DFT results

## Nd4Zn3Ga (#166)
r²SCAN results
mean atomic volume: 24.9 Å³/atom

## YAgO2 (#194)
HSEsol results
mean atomic volume: 16.0 Å³/atom

## BaY2F8 (#12)
r²SCAN results
mean atomic volume: 14.0 Å³/atom

## orthorhombic LaGaO3 (Pnma)
r2SCAN+rVV10 results
mean atomic volume: 11.8 Å³/atom
experiment: volume 11.74 Å³/atom (diffraction)

## Ca2W3O8 (#8)
r2SCAN+rVV10 results
mean atomic volume: 12.4 Å³/atom

## Dy6Ni2Sn (Immm)
r²SCAN results
mean atomic volume: 25.1 Å³/atom

## ordered Hf0.5Zr0.5B2 (#47)
r²SCAN results
mean atomic volume: 10.1 Å³/atom

## Lu2Sn2O7 (Fd-3m)
r²SCAN results
mean atomic volume: 12.4 Å³/atom

## γ-Zn3(PO4)2
r²SCAN results
mean atomic volume: 12.3 Å³/atom
experiment: Zn3(PO4)2 (C2/c): volume 12.80 Å³/atom (diffraction)

## wurtzite MgS (#186)
r²SCAN results
mean atomic volume: 22.6 Å³/atom
experiment: MgS (Fm-3m): volume 17.61 Å³/atom (diffraction)

## Sm2(CN2)3 (#12)
r²SCAN results
mean atomic volume: 13.6 Å³/atom

## TlCuThSe3 (#63)
r²SCAN results
mean atomic volume: 27.8 Å³/atom
experiment: volume 26.79 Å³/atom (100 K, diffraction)